- TaSnZrSe4Te2 (space group Cm): DFT (r2SCAN) formation enthalpy -0.79 eV/atom
- BaKSb (space group F-43m): AFQMC cohesive energy Ec 2.807 eV/atom
- Cd5Sn3Se8 (space group R-3m), -3% biaxial strain in the (0001) plane: DFT (r2SCAN) lowest zone-center optical phonon frequency (negative if imaginary) 42.45 cm^-1
- mercury(II) telluride (space group P3_221): rev-vdW-DF2 cell volume per atom 32.0 Å3/atom [experimental value: HgTe (F-43m): volume = 33.85 Å³/atom (diffraction)]
- InBiS2 (space group R-3m): hybrid DFT (HSE06) formation enthalpy -0.34 eV/atom
- CdI2-type silicon(IV) sulfide, (0001)-plane biaxial strain: +1.5%: MACE-MPA-0+D3(BJ) (machine-learned potential) strain energy per atom 7.100 meV per atom, half-trace of the in-plane stress tensor (compression negative) 3.991 GPa
- Cd2BaRb2O4 (space group C2/m): MACE-MPA-0+D3(BJ) (machine-learned potential) (remark: without LO-TO splitting) highest phonon wavenumber at q = 0 (without LO–TO splitting) 448 cm^-1
- Cs4H2ClBr (space group P2/m), at 6 GPa: WC calculated bandgap 2.69 eV